Calculated properties

NbTaAsP in Cm, monoclinic
functional: BLYP
remark: doubtful: it includes the strain energy of another functional's geometry
energy of mixing from Nb2AsP and Ta2AsP in the Cm structure: -0.077 meV/atom

CdAgCsTe2 in I-4m2, tetragonal, Bi_Te center, doped with 10% bismuth
functional: SCAN
net spin moment of the cell: 1 μB
largest spin moment on one atom: 0.271 μB

AlGa2Zr in I-4m2, tetragonal
functional: DFT (PBEsol)
density of states within about 0.2 eV of the Fermi level: 0.293 states/eV per atom
mean Fermi velocity: 6.928 10⁵ m/s
shear modulus (Hill average): 82.96 GPa
Young's modulus (Hill average): 199.3 GPa
elastic constant C11: 196.3 GPa
elastic constant C12: 104.8 GPa

Ti3MoRh in Cmcm, (001) surface, 8.8 Å film
functional: vdW-DF-C09
work function: 4.09 eV

1T-HfTe2 in P-3m1, As substituting for Te, 1 in 18
functional: r2SCAN+SOC
density of states within about 0.4 eV of the Fermi level: 0.173 states/eV per atom

B19 RhMo in Pmma, orthorhombic, (100)-oriented surface, film 11.0 angstroms in thickness
functional: r2SCAN meta-GGA
work function: 4.66 eV

Co8Mn in I4/mmm, tetragonal, (001)-oriented surface, film 5.2 angstroms in thickness
functional: r2SCAN meta-GGA
density of states within about 0.2 eV of the Fermi level: 0.680 states/eV per atom
spin polarisation near the Fermi level: -55.81 %
largest spin moment on one atom: 3.996 μB

VTi2O5 in C2/c, monoclinic, Va_O^{0} center (next to 2 Ti and 1 V), supercell of 32 atoms
functional: r2SCAN meta-GGA
calculated gap between filled and empty levels: 0.115 eV

Cu3Au-type Ni3Mn, Pd_Ni center, 1/24 substitution
functional: HSE06 hybrid DFT
density of states within about 0.4 eV of the Fermi level: 0.305 states/eV per atom
spin polarisation near the Fermi level: -23.24 %
net spin moment of the cell: 46.09 μB
largest spin moment on one atom: 3.877 μB

wolframite-type MgMoO4 in P2/c, Zr substituting for Mg, 1 in 4
functional: HSE06 hybrid DFT
calculated widest gap near the Fermi level: 2.186 eV
calculated gap between filled and empty levels: 1.247 eV
net spin moment of the cell: 2 μB
largest spin moment on one atom: 0.572 μB
experimental value: MgMoO4 (C2/m): optical gap = 4.97 eV (the energy at which the edge's Urbach tails converge, from 100 to 500 K, by optical absorption, on a single crystal)

Bi4SnSc5 in I4/m, tetragonal, (110)-oriented surface, film 6.6 angstroms in thickness
functional: r2SCAN+SOC
work function: 4.29 eV

In2Cu3Pd4 in C2/m, monoclinic
functional: r2SCAN meta-GGA
density of states within about 0.2 eV of the Fermi level: 0.342 states/eV per atom

Cd3AsCl2Br in Pm, monoclinic
functional: HSEsol
calculated widest gap near the Fermi level: 1.561 eV
calculated gap between filled and empty levels: 1.561 eV

In2CdO4 in I41/amd, tetragonal, Ni_Cd center, 1/4 substitution
functional: DFT (PBEsol)
remark: doubtful: the run may have ended in a false, metastable or unconverged electronic or spin state
net spin moment of the cell: 2.074 μB
largest spin moment on one atom: 1.578 μB

CuAlTe2 in I-42d, Ni substituting for Al, 10% Ni
functional: MGGAC
net spin moment of the cell: 2.985 μB
largest spin moment on one atom: 1.286 μB

MoCr4Pt in F-43m, W substituting for Cr, 1 in 16
functional: BEEF-vdW
density of states within about 0.4 eV of the Fermi level: 0.988 states/eV per atom

MgSi2O5 in Cmcm, orthorhombic, (001)-oriented surface, film 4.8 angstroms in thickness
functional: HSE12s
electron affinity: 3.50 eV

Cu3InO2 in Cmce, orthorhombic, (110)-oriented surface, film 11.4 angstroms in thickness
functional: r2SCAN meta-GGA
electron affinity: 4.00 eV

Pd2BaSb2, film with its surfaces parallel to the (100) planes, thickness ≈ 7 Å
functional: DFT (PBEsol)
work function: 3.80 eV

Mg2SrBaSi2 in P4mm, tetragonal, v_Ba^{0} center, supercell of 24 atoms
functional: HSE06 hybrid DFT
density of states within about 0.4 eV of the Fermi level: 0.302 states/eV per atom

Hg2Zn2S3Se in Pm, monoclinic
functional: SevenNet-l3i5 (machine-learned potential)
shear modulus (Hill average): 18.07 GPa
Young's modulus (Hill average): 48.75 GPa
highest zone-centre vibration of the computed cell: 285.1 cm⁻¹
Poisson's ratio (Hill average): 0.349
longitudinal speed of sound in a polycrystal: 3.583 km/s
transverse speed of sound in a polycrystal: 1.726 km/s

AuSnSb in P3m1, neutral Sb interstitial, 27-atom cell, from the pure elements
functional: OFR2
remark: doubtful: it includes the strain energy of another functional's geometry
formation energy: 0.43 eV

BiGaCdTe in Cm, monoclinic
functional: SevenNet-l3i5 (machine-learned potential)
shear modulus (Hill average): 11.92 GPa
Young's modulus (Hill average): 32.12 GPa
elastic constant C11: 52.54 GPa
elastic constant C12: 28.01 GPa
elastic constant C13: 24.00 GPa
elastic constant C33: 57.98 GPa

CoNi3Al3 in Imm2, (100) surface, 4.0 Å film
functional: r2SCAN+rVV10
work function: 4.34 eV

AlIrNbLi in F-43m, cubic, Li_Ir^{0} center, 32 atoms per supercell, pure elements as reference
functional: HSE06 hybrid DFT
remark: doubtful: it includes the strain energy of another functional's geometry
formation energy: 6.06 eV

Y2Pt3PdGe4 in C222, Cu substituting for Pt (4-fold site), 1 in 9
functional: DFT (PBEsol)
density of states within about 0.4 eV of the Fermi level: 0.454 states/eV per atom

Sr3Ga3Ge2TaO14 in P321, neutral Sr vacancy, 46-atom cell
functional: r2SCAN meta-GGA
mean outward shift of the defect site's first shell of neighbours: 0.200 Å
largest shift of a host atom: 0.559 Å

ZrMg2O4 in I41/amd, tetragonal
functional: DFT (PBEsol)
calculated widest gap near the Fermi level: 4.489 eV
calculated gap between filled and empty levels: 4.489 eV

Na2UI6 in R-3, sheet, 2 layers
functional: r2SCAN+SOC
ionization potential: 6.01 eV

CuPt2Y in P4/mmm, tetragonal, H_i^{0} center, supercell of 32 atoms
functional: r2SCAN meta-GGA
density of states within about 0.4 eV of the Fermi level: 0.191 states/eV per atom

beta-GaSe in P63/mmc, Au substituting for Ga, 1 in 16
functional: PET-OMat-S+D3(BJ) (machine-learned potential)
substitution energy: 2.15 eV

Ni4PtLa in Cmmm, orthorhombic
functional: HSE06 hybrid DFT
magnetic moment: 0.44 μB/atom